DFT results

DFT (PBEsol) gives FePbGe [Pbcm] a total magnetic moment per atom of 0.5 μ_B/atom.

r²SCAN+rVV10 gives Ba2 In2 Mn1 O6 [#166] a total magnetic moment per atom of 0.3 μ_B/atom.

TM gives Al1 Co7 [#225] a total magnetic moment per atom of 1.3 μ_B/atom.

DFT (PBEsol) gives Mg1 O3 V1 [#63] (+0.8% isotropic strain within the (100) plane) a total magnetic moment per atom of 0.2 μ_B/atom.

DFT (PBEsol) gives Fe1 Pd8 [#139] (in the FeCo8 lattice) a total magnetic moment per atom of 0.5 μ_B/atom.

OFR2 predicts that Zr2IrCo [R-3m] has a total magnetic moment per atom of 0.0 μ_B/atom.

Experiment gives Fe1 Mo1 O6 Sr2 (B-site ordered double perovskite, I4/m) a saturation moment per atom of 0.35 μB (powder, 5 K, SQUID magnetometry). DFT (PBEsol) predicts that Fe1 Mo1 O6 Sr2 [#123] has a total magnetic moment per atom of 0.3 μ_B/atom.

rev-vdW-DF2 predicts that Fe3 In1 [#194] (UUD spin structure) has a total magnetic moment per atom of 0.3 μ_B/atom.

When Fe3 Sn1 (P63/mmc) is measured, the net moment is 1.7 μB/atom (at 2 K, by SQUID magnetometry, on a single crystal). DFT (PBEsol) gives Fe3 Sn1 [#194] a total magnetic moment per atom of 1.6 μ_B/atom.

PBEsol+SOC predicts that C2 Er1 Fe1 [#38] has a total magnetic moment per atom of 0.7 μ_B/atom.

DFT-LDA predicts that UPt2Ge2 [P4/nmm] has a total magnetic moment per atom of 0.4 μ_B/atom.

LDA (VWN) predicts that Co1 Ga1 Ru1 Ta1 [#216] (-2% isotropic strain within the (111) plane) has a total magnetic moment per atom of 0.2 μ_B/atom.

HSE06 hybrid DFT gives O6 Ru1 Sr2 Zr1 [#87] a total magnetic moment per atom of 0.2 μ_B/atom.

DFT (PBEsol) predicts that Co2 Pu1 [#227] (remark: doubtful) has a total magnetic moment per atom of 1.1 μ_B/atom.

HSE06 hybrid DFT predicts that Fe1 Re3 [#194] (remark: doubtful) has a total magnetic moment per atom of 0.5 μ_B/atom.

r2SCAN meta-GGA gives Mn2Co3Sn [Cmmm] a total magnetic moment per atom of 1.5 μ_B/atom.